Crystal; Symmetry; Method; Result; experiment
Sr2Co(OH)6; P2_1/c; r²SCAN+U; "largest on-site spin moment (sphere-integrated) 2.60 μ_B; average spin splitting within 1 eV below the valence band maximum 0.015 eV; average spin splitting within 1 eV above the conduction band minimum 0.018 eV; energy of the most stable non-altermagnetic spin configuration with respect to the most stable altermagnetic one 0.2 meV per magnetic atom"; -
TlCuPaTe3; Cmcm; r²SCAN+rVV10; "largest on-site spin moment (sphere-integrated) 1.06 μ_B; energy of the most stable non-altermagnetic spin configuration with respect to the most stable altermagnetic one -4.4 meV per magnetic atom"; -
U3O8; Cmmm; r²SCAN+U; largest on-site spin moment (sphere-integrated) 0.89 μ_B; -
C4H10Cl3N2O2U; P-1; r²SCAN+rVV10; largest on-site spin moment (sphere-integrated) 2.50 μ_B; -
Co5GaAl2B2; P4/mbm; r2SCAN meta-GGA; "largest on-site spin moment (sphere-integrated) 0.47 μ_B; average spin splitting within 1 eV below the valence band maximum 0.026 eV; average spin splitting within 1 eV above the conduction band minimum 0.035 eV; maximum current spin polarization 9 %; energy of the most stable non-altermagnetic spin configuration with respect to the most stable altermagnetic one -0.2 meV per magnetic atom"; -
BaCuF4; Cmc2_1; r2SCAN meta-GGA; "largest on-site spin moment (sphere-integrated) 0.74 μ_B; energy of the most stable non-altermagnetic spin configuration with respect to the most stable altermagnetic one -0.8 meV per magnetic atom"; -
orthorhombic perovskite NaUO3; -; r²SCAN+U; "largest on-site spin moment (sphere-integrated) 0.92 μ_B; average spin splitting within 1 eV below the valence band maximum 0.000 eV; average spin splitting within 1 eV above the conduction band minimum 0.010 eV; energy of the most stable non-altermagnetic spin configuration with respect to the most stable altermagnetic one 1.8 meV per magnetic atom"; ordered moment 0.2 μB (for U, roughly, at a low temperature, by neutron diffraction, on a powder)
FeRuS2; P-4m2; r²SCAN+rVV10; largest on-site spin moment (sphere-integrated) 2.43 μ_B; -
VI2Br; Amm2; r²SCAN+U+rVV10; largest on-site spin moment (sphere-integrated) 1.85 μ_B; -
Mg2CoRuAs2; Ibam; r2SCAN meta-GGA; largest on-site spin moment (sphere-integrated) 0.83 μ_B; -
Cs2LaGdS4; P-3m1; r²SCAN+rVV10; largest on-site spin moment (sphere-integrated) 6.98 μ_B; -
MnB4O7; Cmcm; r²SCAN+U; largest on-site spin moment (sphere-integrated) 4.23 μ_B; -
Sc5Fe2In4; Pbam; r2SCAN meta-GGA; "largest on-site spin moment (sphere-integrated) 2.27 μ_B; energy of the most stable non-altermagnetic spin configuration with respect to the most stable altermagnetic one -92 meV per magnetic atom"; -
RaCmF5; C2/c; r2SCAN meta-GGA; largest on-site spin moment (sphere-integrated) 6.45 μ_B; -
Ca2PtIrO6; C2/m; r2SCAN meta-GGA; largest on-site spin moment (sphere-integrated) 0.44 μ_B; -
Ti5CrGa2; P-4m2; r2SCAN meta-GGA; largest on-site spin moment (sphere-integrated) 2.71 μ_B; -